Simulation summary

Calculations on CsCNS (space group Pnma, no. 62) (+2.4% shear strain between [010] and [001]) with DFT (PBEsol) yield an εs of 6.
With DFT (PBE), we obtain for Li2PdO2 (space group Immm, no. 71) (+2% biaxial strain in the (100) plane) an εs of 12.
With r2SCAN meta-GGA, we obtain for ordered Mg0.5Zn0.5O (space group P-4m2, no. 115) (+1.5% biaxial strain in the (001) plane) an εs of 7.
With DFT (PBEsol), we obtain for Y2InN3 (space group P-3m1, no. 164) an εs of 43.
With DFT (PBE), we obtain for Al3PAs2 (space group P3m1, no. 156) an εs of 11.
With DFT (PBEsol), we obtain for ordered Ga0.5Al0.5P0.5As0.5 (space group R3m, no. 160) (+1% biaxial strain in the (11-20) plane) (remark: doubtful) an εs of 13.
With DFT (PBE), we obtain for Li3AgCl3Br (space group I4mm, no. 107) (+2% uniaxial strain along [110], other dimensions held) an εs of 17.
Calculations on ordered Sc0.25Al0.75N (space group P3m1, no. 156) (at 8 GPa) with DFT (PBEsol) yield an εs of 10. In the lab, Sc0.25Al0.75N (wurtzite, P63mc) shows a static permittivity of 12.5 (film, along c, impedance spectroscopy).
With DFT (PBE), we obtain for Li2CdSiS4 (space group I-4, no. 82) an εs of 8.
Calculations on rutile GeO2 (space group P42/mnm) (-3.6% uniaxial strain along [001]) with DFT (PBEsol) yield an εs of 14. Measurements on unstrained GeO2 (P42/mnm) find a static permittivity of 14.5 (single crystal, in the basal plane, infrared reflectance).
Calculations on ordered AlP0.5As0.25Sb0.25 (space group Cm, no. 8) with DFT (PBEsol) (remark: doubtful) yield an εs of 12.
With DFT (PBEsol), we obtain for ordered Sn0.125Si0.875C (space group P3m1, no. 156) (-3% uniaxial strain along [0001]) an εs of 11.